Calculated properties

When Mn3Pb (space group Pm-3m, #221) is calculated with r²SCAN (remark: not the ground state; doubtful), the elastic Debye temperature θ_D is 224.2 K.
When VPt (space group Pm-3m, #221) (fixed TiPt cell) is calculated with r2SCAN+rVV10, the mean density of states in a window of roughly ±0.2 eV centred on E_F is 1.246 states/eV per atom, the average v_F is 3.080 10⁵ m/s, the spin polarisation near the Fermi level is 49.27 % and the highest spin magnetic moment among all atomic sites is 2.155 Bohr magnetons.
When Mo3S4 (space group R-3, #148) (-0.75% [1-100] uniaxial strain) is calculated with GGA-PBEsol, the strain energy is 0.282 meV atom⁻¹ and the longitudinal stress in uniaxial tension (+) or compression (−) is -0.577 GPa.
When Y2Ge2O7 (space group C2/c, #15) is calculated with r²SCAN, the cell volume per atom is 14.1 A^3/atom. As measured, Y2Ge2O7 (P43212) has a volume of 13.01 Å³/atom (295 K, diffraction).
When Y3AlTe6 (space group R-3, #148) is calculated with GGA-PBEsol (remark: doubtful: the gap is so narrow that the bands may be inverted), the harmonic mean of the directional hole effective masses is 0.215 m_e.
When Al5PAs2Sb2 (space group I-4m2) is calculated with PET-OMAD-S+D3(BJ) (machine-learned potential), the lowest zone-center optical phonon frequency (negative if imaginary) is 53.38 cm⁻¹.
We ran GLLB-SC on Nb2MoO8 (space group Cmm2) (at 2.5 GPa) and found that its harmonic mean of the directional hole effective masses is 2.682 m_e.
When RbInAs (space group C2/m, #12) is calculated with r²SCAN, the bulk modulus is 25 GPa.
We ran HSE06 on B2 CoGa (space group Pm-3m) (+3.6% uniaxial strain along [001], other dimensions held) and found that its calculated band-gap energy is 0.00 eV.
We ran rev-vdW-DF2 on SiSe2 (space group Ibam, #72) (remark: doubtful: it relaxed to a cell whose proportions differ from the given one's by over 8%) and found that its lowest photon energy hν with α ≥ 10 μm⁻¹ is 2.802 eV, its R(589 nm) is 23.48 %, its n(589 nm) is 2.880, its extinction coefficient k at 589 nm is 0.019, its n(193 nm) is 1.974 and its extinction coefficient k at 193 nm is 2.099.
We ran MACE-MPA-0 (machine-learned potential) on Lu3NbO7 (space group Cmcm, #63) and found that its lowest zone-center optical phonon frequency (negative if imaginary) is -102.0 cm⁻¹.
When HfVPd10 (space group C2/m) is calculated with GGA-PBEsol, the formation energy from the elements is -0.42 eV per atom.
We ran SCAN+rVV10 on Hf4C2AsS (space group P-6m2) (-1% uniaxial strain along [0001]) and found that its calculated band-gap energy is 0.00 eV.
When Ca2Ir2Al (space group Immm) is calculated with GGA-PBEsol, the formation energy from the elements is -0.57 eV per atom.
We ran rev-vdW-DF2 on LiH3NBr (space group P21, #4) and found that its calculated lowest direct bandgap is 4.418 eV.
When Hf4ZrTiN4O6 (space group Cm) (at 2 GPa) is calculated with M06-2X, the calculated lowest direct bandgap is 6.737 eV and the median optical transition energy is 11.96 eV.